First-principles data

| crystal | symmetry | method | remark | longitudinal speed of sound in a polycrystal [km/s] | transverse speed of sound in a polycrystal [km/s] | elastic Debye temperature [K] | experiment |
|---|---|---|---|---|---|---|---|
| Cu3Ag3O2 | P1 | PBEsol | - | 4.445 | 1.926 | 277.7 | - |
| CaMgRh2N2 | Fmmm | PBEsol | - | 5.785 | 2.906 | 401.1 | - |
| GaAl3As3Sb | Cm | PBEsol | - | 5.213 | 2.952 | 337.8 | - |
| Ti2TaN3 | Immm | PBEsol | - | 7.905 | 4.550 | 705.0 | - |
| YRu | Pm-3m | PET-OMAD-S (machine-learned potential) | - | 4.397 | 2.128 | 267.5 | - |
| LaZr3N4 | Pm-3m | PET-OMAD-S (machine-learned potential) | - | 6.728 | 3.671 | 514.5 | - |
| V2GaC | R-3m | PBEsol | - | 6.909 | 3.870 | 564.8 | - |
| Na7LiS4 | Pm | PBEsol | - | 5.099 | 2.805 | 342.8 | - |
| Ta3In | Pm-3n | PET-OMAD-S (machine-learned potential) | - | 3.833 | 1.541 | 197.8 | - |
| MnCo2In3 | Cmmm | PBEsol | - | 4.639 | 2.449 | 314.5 | - |
| AlB2AsPSb | Cm | PET-OMat-S (machine-learned potential) | - | 6.406 | 3.805 | 480.4 | - |
| CaAgBi | F-43m | vdW-DF-cx | - | 3.454 | 1.816 | 201.5 | CaAgBi (P63mc): Debye temperature = 185 K (single crystal, calorimetric, low-temperature Cp/T fit with T^3 and T^5 terms) |
| ScCo2In | Fm-3m | SevenNet-l3i5 (machine-learned potential) | - | 4.656 | 1.722 | 235.7 | - |
| Cr2GaC | C2/m | PBEsol | doubtful: it relaxed to a cell whose proportions differ from the given one's by over 8% | 6.389 | 3.282 | 492.7 | - |
| In3Ga2P5 | Imm2 | PBEsol | - | 5.216 | 2.909 | 338.4 | - |
| InGa3Al2Sb6 | Cm | PBEsol | - | 4.126 | 2.333 | 249.4 | - |
| Mn5Ga | Cmmm | PBEsol | - | 6.470 | 3.430 | 511.5 | - |
| ZnCd2HgS4 | P-42m | PBEsol | - | 4.092 | 1.923 | 225.5 | - |
| ZrCuIn | F-43m | MACE-MPA-0 (machine-learned potential) | - | 4.540 | 2.493 | 302.1 | - |
| Zr2Zn2AlIn3 | Fmmm | HSE06 | - | 4.972 | 2.939 | 361.5 | - |
| Si2GeGa | Cm | PBEsol | - | 4.741 | 2.805 | 348.2 | - |
| MgY3S | Pm-3m | MACE-MPA-0 (machine-learned potential) | - | 5.144 | 2.809 | 305.9 | - |
| LaPdNi4 | Cmmm | PBEsol | - | 5.094 | 2.648 | 361.7 | - |
| GaNbO4 | F-43m | MACE-MPA-0 (machine-learned potential) | - | 6.413 | 2.593 | 295.0 | - |
| LaNi3Zn2 | Cmmm | PBEsol | - | 4.779 | 2.436 | 330.2 | - |
| Ti7In | Fm-3m | PET-MAD-S 1.6 (machine-learned potential) | - | 5.640 | 3.085 | 393.6 | - |
| AlNi4Sb | F-43m | PET-OMat-S (machine-learned potential) | - | 4.876 | 2.030 | 289.1 | - |
| Ta3Ir6Cu2Au | Immm | PBEsol | - | 4.914 | 2.566 | 349.3 | - |
| Hf4Au4In3Ga | P-43m | HSE12 | - | 4.189 | 2.303 | 274.2 | - |
| GaAl2P2N | Imm2 | r²SCAN | - | 7.714 | 4.381 | 566.7 | - |
| NbIrCo4 | F-43m | PET-OMat-S (machine-learned potential) | - | 5.190 | 2.745 | 394.3 | - |
| TaFeIrAl | F-43m | PET-OMat-S (machine-learned potential) | - | 4.750 | 1.901 | 263.6 | - |